First-principles data

rVV10 run on 2H-WSe2 in P63/mmc (remark: without LO-TO splitting) finished: top zone-centre optical mode = 290 1/cm; vs measured: highest zone-centre phonon = 310 cm⁻¹ (resonant Raman scattering)
SevenNet-l3i5 (machine-learned potential) run on AlIn3Sc2N6 in #6 (remark: without LO-TO splitting) finished: top zone-centre optical mode = 628 1/cm